First-principles data

1. Ba$_{2}$BiN$_{6}$Pb [C2/m], at the lattice parameters of Ba$_{2}$BiPbO$_{6}$: DFT (r2SCAN) (remark: doubtful) calculated bandgap 0.0 eV
2. Au4N3Br2Cl [C2]: DFT-PBE (remark: doubtful) electronic DOS in a window of about ±0.2 eV centered on the Fermi energy 0.285 states/eV per atom
3. B$_{2}$C$_{5}$Fe$_{2}$Zr$_{5}$ [Cmmm]: DFT-PBE maximum site-projected spin moment 0.000 Bohr magnetons
4. CGeSn$_{2}$ [R3m], (10-10)-plane biaxial strain: -1.5%, cell clamped out of plane: DFT (LDA) electronic DOS in a window of about ±0.2 eV centered on the Fermi energy 0.161 states/eV per atom, mean Fermi velocity ⟨v$_{F}$⟩ 4.269 10⁵ m/s, E$_{strain}$ 5.723 meV atom⁻¹, ⟨σ$_{∥}$⟩ (tension positive) -2.950 GPa
5. AlCoMnSi [F-43m]: DFT-PBE lowest optical phonon frequency at Γ (imaginary shown as negative) 237.4 cm^-1
6. β-SbO2 [C2/c]: DFT-PBEsol unit-cell parameter a 12.07 Å, lattice parameter b 4.870 Å, c-axis lattice parameter 5.407 Å, D$_{calc}$ 6.647 g/cc, ⟨d$_{NN}$⟩ 2.006 Å, angle between the a and c axes of the conventional cell 104.7 deg; vs experiment: a = 12.061, b = 4.836, c = 5.383 Å (single crystal, single-crystal X-ray diffraction, on the paper's own axes); SbO2 (cervantite, Pna21): density 6.64 g/cm³ (synthetic)
7. alpha-C$_{2}$SiTi$_{3}$: DFT-PBE volume per atom 12 Å³ per atom; vs experiment: volume 11.89 Å³/atom (diffraction)
8. VMoGe4 [P21/m]: DFT-PBE electronic DOS in a window of about ±0.4 eV centered on the Fermi energy 0.461 states/eV per atom